Calculated properties

Q: What does r²SCAN give for Ga$_{12}$IrSc$_{4}$ (Im$\bar{3}$m, cubic)?
A: The K$_{0}$ is 99 GPa.

Q: What does r²SCAN give for CaMgO$_{6}$Pb$_{2}$ (R3, rhombohedral)?
A: The K$_{0}$ is 130 GPa.

Task: estimate the r²SCAN result for In$_{7}$Pd$_{22}$V$_{3}$ (Fmmm, orthorhombic).
Answer: K$_{0}$ 158 GPa

Task: estimate the r2SCAN+rVV10 result for ScTiP2 (R-3m).
Answer: K$_{0}$ 124 GPa

Q: What does r²SCAN give for Cu$_{2}$Ge$_{5}$Ni$_{13}$ (P4/m, tetragonal)?
A: The K$_{0}$ is 207 GPa.

Q: What does r²SCAN give for Re$_{2}$Ti (I4/mmm, tetragonal)?
A: The K$_{0}$ is 288 GPa.

Q: What does r²SCAN give for Cu$_{2}$O$_{4}$W (C2/c, monoclinic)?
A: The K$_{0}$ is 87 GPa.

Q: What does r²SCAN give for LuRu$_{4}$ScWZr (R3m, rhombohedral)?
A: The K$_{0}$ is 198 GPa.

Q: What does r²SCAN give for C$_{2}$Sb$_{2}$Zr$_{3}$ (R$\bar{3}$m, rhombohedral)?
A: The K$_{0}$ is 54 GPa.

Q: What does r2SCAN+U+rVV10 give for O$_{5}$SbV (P2$_{1}$/c, monoclinic)?
A: The K$_{0}$ is 146 GPa.

As measured, La2CuO4 (Cmce) has a bulk modulus of 113 GPa (single crystal, 297 K, from the measured stiffnesses, resonant ultrasound).
Task: estimate the r²SCAN result for T′-La2CuO4 (I4/mmm).
Answer: K$_{0}$ 139 GPa

Task: estimate the r2SCAN+rVV10 result for Ho$_{2}$S$_{2}$Se (C2/c, monoclinic).
Answer: K$_{0}$ 77 GPa

Q: What does r2SCAN+U give for Al$_{2}$As$_{2}$Ni$_{2}$O$_{9}$ (P$\bar{1}$, triclinic)?
A: The K$_{0}$ is 111 GPa.

Q: What does r²SCAN give for O$_{15}$Ti$_{8}$ (C2/m, monoclinic)?
A: The K$_{0}$ is 146 GPa.

Q: What does r²SCAN give for KNb$_{5}$O$_{8}$ (C2/m, monoclinic)?
A: The K$_{0}$ is 130 GPa.

Experimentally, BiB3O6 (C2) has a bulk modulus of 38 GPa (high-pressure powder XRD).
Q: What does r²SCAN give for BiB3O6 (Pca21)?
A: The K$_{0}$ is 149 GPa.